{"formula": "InC3O6H3", "sg": "R3m", "xc": "HLE16", "electron effective mass [m_e]": 0.72}
{"formula": "Rb2CsAs", "sg": "Fm-3m", "xc": "HSE06", "density [g/cm³]": 3.938, "mean distance to the nearest neighbour [Å]": 3.729, "lattice constant a [Å]": 8.612, "mean distance from the Rb site to its 8 nearest neighbours [Å]": 3.729}
{"formula": "Mg2Cd2Se3S", "sg": "P1", "xc": "HSE06", "computed band gap [eV]": 2.37}
{"formula": "ordered Sc0.25Al0.75N", "sg": "Pm", "experiment": "Sc0.25Al0.75N (wurtzite, P63mc): static permittivity 12.5 (film, along c, impedance spectroscopy)", "xc": "PBEsol", "static dielectric constant": 10.4}
{"formula": "Bi2GeS", "sg": "I-42d", "xc": "SG4", "remark": "doubtful: it relaxed to a cell whose proportions differ from the given one's by over 8%", "lowest optical phonon at the zone centre (negative if imaginary) [cm⁻¹]": -84.56}
{"formula": "ZnNaSeH", "sg": "R-3m", "xc": "PBEsol+D3(BJ)", "hole mass (harmonic mean over directions) [m_e]": 0.574}
{"formula": "CuHf4GeN2", "sg": "P-6m2", "xc": "HSE06", "density of states within about 0.2 eV of the Fermi level [states/eV per atom]": 0.269}
{"formula": "spinel V2MgO4", "sg": "Fd-3m", "case": "-0.8% strain applied along the [001] axis", "experiment": "V2MgO4 (Fd-3m): ordered moment 0.47 μB (for V, the component along c, at a low temperature, by neutron diffraction, on a single crystal)", "xc": "LDA", "remark": "not the ground state", "density of states within about 0.4 eV of the Fermi level [states/eV per atom]": 0.668, "spin polarisation near the Fermi level [%]": 75.72, "largest spin moment on one atom [μB]": 1.940}
{"formula": "CuNiZr4", "sg": "P4/mmm", "xc": "PBEsol", "density of states within about 0.2 eV of the Fermi level [states/eV per atom]": 0.634, "shear modulus (Hill average) [GPa]": 49.10, "Young's modulus (Hill average) [GPa]": 130.2, "elastic constant C11 [GPa]": 203.1, "elastic constant C12 [GPa]": 73.34, "elastic constant C13 [GPa]": 100.8}
{"formula": "YTeI", "sg": "P4/nmm", "xc": "PBEsol", "bulk modulus [GPa]": 53}
{"formula": "HfGe2", "sg": "Cmcm", "case": "(001)-plane biaxial strain: -0.75%", "experiment": "unstrained HfGe2 (Cmcm): volume 18.03 Å³/atom (diffraction)", "xc": "r²SCAN", "volume [Å³/atom]": 17.6}
{"formula": "BiRuTiLi", "sg": "F-43m", "case": "using the LiTiRuSb cell parameters", "xc": "M08-SO", "computed band gap [eV]": 3.84}
{"formula": "Mg3Zn2Sn", "sg": "P4/mmm", "xc": "HISS", "computed band gap [eV]": 0.00}
{"formula": "SrCd2S3", "sg": "Immm", "xc": "SOGGA11", "remark": "without LO-TO splitting", "highest zone-center phonon [cm-1]": 275}
{"formula": "InBiSb2S6", "sg": "Imm2", "xc": "HSE06", "density of states within about 0.2 eV of the Fermi level [states/eV per atom]": 0.282}
{"formula": "V3S2", "sg": "I4/mmm", "xc": "r2SCAN+D3(BJ)", "remark": "without LO-TO splitting", "highest zone-center phonon [cm-1]": 416}
{"formula": "Mg2CdP2", "sg": "P3m1", "xc": "PBEsol", "formation energy [eV/atom]": -0.45}
{"formula": "RuPd2Sc3", "sg": "P4/mmm", "xc": "r2SCAN+rVV10", "formation energy [eV/atom]": -0.87}
{"formula": "AlSc6YN8", "sg": "Cmmm", "xc": "PBEsol", "remark": "without LO-TO splitting", "highest zone-center phonon [cm-1]": 641}
{"formula": "PdRhV6", "sg": "Pm-3", "xc": "HSE06", "density of states within about 0.2 eV of the Fermi level [states/eV per atom]": 0.888}
{"formula": "HgPd2Pt2", "sg": "Immm", "xc": "r²SCAN", "lowest optical phonon at the zone centre (negative if imaginary) [cm⁻¹]": 61.43}
{"formula": "CdZn2Pt6Rh3", "sg": "C2/m", "xc": "r2SCAN+rVV10+SOC", "density of states within about 0.4 eV of the Fermi level [states/eV per atom]": 0.730, "energy of mixing from RhPt2Zn and RhPt2Cd in the Cmmm structure [meV/atom]": 5.713}
{"formula": "NaLaOTe", "sg": "P4/nmm", "xc": "PBEsol", "remark": "doubtful", "hole mass (harmonic mean over directions) [m_e]": 0.610}
{"formula": "AlCa2O4", "sg": "I4/mmm", "xc": "SevenNet-0 (machine-learned potential)", "elastic constant C44 [GPa]": 47.71, "Poisson's ratio (Hill average)": 0.337, "longitudinal speed of sound in a polycrystal [km/s]": 7.611, "transverse speed of sound in a polycrystal [km/s]": 3.773, "elastic Debye temperature [K]": 553.0}